compound  symmetry  case  functional  average volume per atom [Å³/atom]  measured
galena (lead sulfide)  Fm-3m  +1.5% biaxial strain in the (111) plane  WC  26.5  unstrained PbS (Fm-3m): volume = 25.91 Å³/atom (150 K, diffraction)
Mo  Im-3m  -  DFT-PBEsol  15.3  volume = 15.57 Å³/atom (diffraction)
cassiterite (tin dioxide)  -  -  DFT-PBEsol  12.2  volume = 11.91 Å³/atom (diffraction)
tetragonal In2BP2As  I-4m2  -  DFT (LDA)  20.2  -
lime (calcium oxide)  -  +0.8% uniaxial strain along [111]  rigid-ion Morse (force field)  13.6  unstrained CaO (Fm-3m): volume = 13.92 Å³/atom (300 K, diffraction)
c-boron arsenide  -  +0.75% biaxial strain in the (001) plane  DFT-PBEsol  13.7  unstrained BAs (F-43m): volume = 13.63 Å³/atom (diffraction)
cristobalite-type boron arsenate  I-4  at 9 GPa  DFT-PBEsol  10.1  BAsO4 (I-4) at ambient pressure: volume = 11.26 Å³/atom (diffraction)
tetragonal Pb2SnSSe2  I4mm  -  PET-OMat-S (machine-learned potential)  28.5  -